Computed values

Al₂BAs₃ (space group I4̄m2); PBEsol+D3(BJ); V/N: 19.4 Å3/atom
InNaO₂ (space group R3̄m), -0.75% uniaxial strain parallel to [0001]; GLLB-SC (remark: doubtful); directional harmonic mean hole mass ⟨1/m_h*⟩⁻¹: 1.831 mₑ
Ga₄As₃P (space group P4̄3m); LDA; conduction-band effective mass: 0.05 mₑ; vs experiment: GaP0.25As0.75 (alloy, F-43m): electron mass = 0.15 m_e (5.7e+18 carriers per cm³, 300 K, n-type, reflectivity and Faraday rotation)
L12 PbPt₃; PET-OMAD-S (machine-learned potential); G_Hill: 46.85 GPa; E_VRH: 129.7 GPa; elastic modulus C11: 233.6 GPa; elastic modulus C12: 162.1 GPa; elastic modulus C44: 56.17 GPa; ν_VRH: 0.384
Mo₂WTa (space group P2/m); MACE-MPA-0 (machine-learned potential); K_0: 320 GPa
TlYSe2 (space group R-3m); GW (G0W0 from PBE); calculated direct gap E_g,dir: 2.680 eV
GaTa₂C MAX phase (space group P6₃/mmc); PBE; electronic DOS in a window of about ±0.2 eV centered on the Fermi energy: 0.396 states/eV per atom
gamma''-Ni₃Nb; PBEsol; electronic DOS in a window of about ±0.2 eV centered on the Fermi energy: 0.413 states/eV per atom; average Fermi velocity: 4.066 10⁵ m/s; G_Hill: 98.90 GPa; E_VRH: 260.0 GPa; elastic modulus C11: 320.9 GPa; elastic modulus C12: 203.1 GPa
Mo₂TaB₆ (space group R3̄m); PET-OMAD-S (machine-learned potential) (remark: doubtful: the cell and its end members may not have kept one structure); mixing energy relative to TaB₂ and MoB₂ in the P6/mmm structure: -0.109 meV atom⁻¹
Cd₂SrP₂ (space group P3̄m1), same cell size and shape as CaCd₂P₂; PBE; calculated direct gap E_g,dir: 1.098 eV; vs experiment: Cd2SrP2 (P-3m1): band gap = 1.29 eV (a direct gap, at 298 K, by photoluminescence, on a powder)
D022 Al₃Nb, pressure: 15 GPa; PBE (remark: doubtful); electronic DOS in a window of about ±0.2 eV centered on the Fermi energy: 0.117 states/eV per atom
WRu2Ag (space group Fm-3m); PET-MAD-S 1.6 (machine-learned potential); lowest Γ-point phonon frequency excluding acoustic modes (imaginary reported as negative): 90.41 1/cm
MgGeN2 (space group R3m), -1.5% biaxial strain in the (0001) plane; PBEsol; a: 3.152 Å; unit-cell parameter c: 16.30 Å; D_calc: 4.441 g/cm³; mean distance to the closest neighbouring atom: 1.865 Å; (0001) out-of-plane strain: 0.594 %; vs experiment: unstrained MgGeN2 (Pna21): density = 4.41 g/cm³ (X-ray density, X-ray powder diffraction)
Pb₃SrTe₄ (space group Pm3̄m); SCAN; directional harmonic mean hole mass ⟨1/m_h*⟩⁻¹: 0.115 mₑ
GaIn₃Sb₄ (space group P4̄3m); PBEsol; V/N: 33.1 Å3/atom
PtZn (space group P6̄m2); r2SCAN; room-temperature resistivity: 5.8 μΩ·cm
MgZn2O3 (space group I-4m2), +1.5% uniaxial strain along [001]; PBEsol; directional harmonic mean hole mass ⟨1/m_h*⟩⁻¹: 0.682 mₑ; G_Hill: 41.17 GPa; E_VRH: 112.2 GPa; elastic modulus C11: 213.6 GPa; elastic modulus C12: 72.56 GPa
Ti₃SiCN₃ (space group P4mm); r2SCAN; D_calc: 5.050 g/cm³; mean distance to the closest neighbouring atom: 1.986 Å; a: 2.982 Å; unit-cell parameter c: 8.349 Å; mean distance d_avg of the 6 nearest atoms from the Si site: 2.033 Å
Be₂MgN₂ (space group P3̄m1), pressure: 3 GPa; GW (G0W0 from PBEsol); calculated direct gap E_g,dir: 7.014 eV
delafossite InAgO₂, pressure: 4 GPa; PET-OMat-S+D3(BJ) (machine-learned potential); V/N: 14.5 Å3/atom; vs experiment: InAgO2 (R-3m) at ambient pressure: volume = 14.63 Å³/atom (diffraction)
AlB2N2P (space group P3m1); PBEsol; ΔE_f: -0.69 eV atom⁻¹
zinc-blende CdTe (space group F4̄3m), pressure: 2 GPa; r2SCAN; calculated VBM–CBM gap: 1.32 eV; vs experiment: CdTe (cubic, F-43m) at ambient pressure: band gap = 1.45 eV
LaRhGa3 (space group I4mm); PBE; electronic DOS in a window of about ±0.2 eV centered on the Fermi energy: 0.630 states/eV per atom
α-Zr₂N₂S; PBEsol; lowest Γ-point phonon frequency excluding acoustic modes (imaginary reported as negative): 161.6 1/cm; average lattice thermal conductivity at room temperature: 15.60 W m⁻¹ K⁻¹; lattice thermal conductivity perpendicular to the c axis at room temperature: 18.65 W m⁻¹ K⁻¹; c-axis phonon thermal conductivity κ_ph at room temperature: 9.495 W m⁻¹ K⁻¹; average κ_L at room temperature (isotopically pure): 16.42 W m⁻¹ K⁻¹